When KLi6BiO6 in R-3m is calculated with AM05, the volume is 11.0 Å³/atom. Experimentally, it has a volume of 10.65 Å³/atom (293 K, diffraction). When LiNbO3-type zinc metastannate is calculated with PET-OMAD-S+D3(BJ) (machine-learned potential), the volume is 11.1 Å³/atom.